First-principles data

When SrCu3O4 (P4/mmm) is measured, a = 5.42 Å (film, 30 nm, electron diffraction). At the PBEsol level, SrCu3O4 (P4/mmm) shows a lattice parameter a of 5.445 Å, a unit cell dimension c of 3.543 Å, a volumetric mass density of 5.411 g/cc, a mean NN distance of 1.998 Å and an average distance between Cu and its 4 nearest neighbours of 1.917 Å. According to PBEsol, trigonal Ga2B6N5P3 (P3m1, #156) (remark: without LO-TO splitting) has a highest optical phonon frequency at Γ of 1096 cm⁻¹. At the PBEsol level, tetragonal PbTiO3 shows a calculated min. direct gap of 2.365 eV. At the PET-OMAD-S (machine-learned potential) level, tetragonal BaSrW2O8 (I-4, #82) shows a bulk elastic modulus of 64 GPa. According to SevenNet-l3i5 (machine-learned potential), orthorhombic Ca2PdPtN2 (Pmmm, #47) has an E_f of -0.7 eV/atom. At the r2SCAN+D3(BJ) level, tetragonal KGaS2 (I4/mcm, #140) shows a calculated electronic band gap of 3.4 eV. According to HSE06, Ac2Lu2Te5S (Cm) (-0.8% biaxial strain in the (010) plane) has a calculated electronic band gap of 0.7 eV. According to HSE06, trigonal MgCd2S3 (P-3m1, #164) has a calculated electronic band gap of 1.9 eV. According to r²SCAN, monoclinic TiNb3Al4 (Pm, #6) has an E_f of -0.3 eV/atom. At the LDA level, monoclinic Hf2Nb2PdIn (Pm, #6) shows a near-Fermi-level density of states (DOS, window half-width ≈ 0.4 eV) of 0.831 states/eV per atom. According to PBEsol, hexagonal HgS (P63mc, #186) has a lowest optical phonon frequency at Γ (imaginary shown as negative) of 14.40 cm⁻¹. According to r²SCAN, cubic Ga4BiSb3 (P-43m, #215) has a volumetric mass density of 5.981 g/cc, a mean NN distance of 2.673 Å, a lattice parameter a of 6.187 Å, an average distance between Sb and its 4 nearest neighbours of 2.667 Å and an average distance between Bi and its 4 nearest neighbours of 2.718 Å. At the SevenNet-l3i5 (machine-learned potential) level, monoclinic SnPbCd2SeTe3 (Pm, #6) shows a mean atomic volume of 35 Å^3/atom. According to PBEsol, MgCd4SSe4 (Imm2) (remark: doubtful) has a static dielectric constant κ of 10. Experiment gives AuCu (P4/mmm) a volume of 14.39 Å³/atom (diffraction). According to r2SCAN+D3(BJ)-ATM, tetragonal AuCu (I41/amd, #141) has a mean atomic volume of 15 Å^3/atom. According to PBEsol, trigonal Cd3Hg2Zn3S8 (P3m1, #156) (biaxially strained by -1% in the (0001) plane) has a lowest optical phonon frequency at Γ (imaginary shown as negative) of 17.47 cm⁻¹. According to optB88-vdW, hexagonal IrSi2 (P-62m, #189) has a near-Fermi-level density of states (DOS, window half-width ≈ 0.2 eV) of 0.540 states/eV per atom. According to HSE06, monoclinic CdGa2Te2Se2 (C2, #5) has a lowest optical phonon frequency at Γ (imaginary shown as negative) of 53.96 cm⁻¹. According to HISS, rhombohedral CsClF6 (R-3m, #166) (uniaxial [11-20] strain of +2%, laterally clamped) has a calculated electronic band gap of 5.2 eV. At the HSE06 level, orthorhombic NbTiSi4 (Amm2, #38) shows a calculated electronic band gap of 0.0 eV. According to LDA, YAgZnAl2 (I4mm) has a near-Fermi-level density of states (DOS, window half-width ≈ 0.2 eV) of 0.418 states/eV per atom. At the LDA level, tetragonal SrCaHf2N4 (P4mm, #99) ((001) in-plane biaxial strain of +1.6%, no out-of-plane cell relaxation) shows a calculated electronic band gap of 1.5 eV. At the HSE06 level, CdZn3S2Se2 (R3m) (on the lattice of MgZn3S2Se2) shows a calculated min. direct gap of 1.892 eV. According to PBEsol, KO2Cl (Cmcm) (remark: doubtful: two programs disagree under PBEsol) has a lowest optical phonon frequency at Γ (imaginary shown as negative) of -45.21 cm⁻¹. According to r²SCAN, OsB (P-6m2) has a ρ_ab (phonon-limited, 300 K) of 6.371 μΩ·cm, a c-axis electron-phonon resistivity at 300 K of 13.55 μΩ·cm, a λ_e-ph of 0.299 and an electron mean free path at 300 K of 13.83 nm. According to LDA, monoclinic Li2HgGeS2Se2 (C2, #5) has an average electron effective mass of 0.17 m₀. According to HSE06, trigonal PbZn2SeTe2 (P3m1, #156) has a calculated electronic band gap of 0.0 eV. At the AM05 level, hexagonal CaZnGe (P63/mmc, #194) shows a near-Fermi-level density of states (DOS, window half-width ≈ 0.2 eV) of 0.152 states/eV per atom. According to HSE12, triclinic FrRuCl2F4 (P-1, #2) (remark: not the ground state; doubtful: the cell and its end members may not have kept one structure) has an enthalpy of mixing ΔH_mix from the R-3 end members FrRuF6 and FrRuCl6 of 10.36 meV/atom. According to r²SCAN, cubic RhSi (P213, #198) (fixed CoSi cell) has a mean NN distance of 2.344 Å and a mean bond length between the Rh site and its 13 nearest neighbours of 2.514 Å. According to GFN1-xTB (tight binding), orthorhombic PbSi5C2 (Amm2, #38) has a Debye temperature from elastic constants of 417.6 K. At the r²SCAN level, orthorhombic TiGe3O8 (C222, #21) shows a mean atomic volume of 11 Å^3/atom.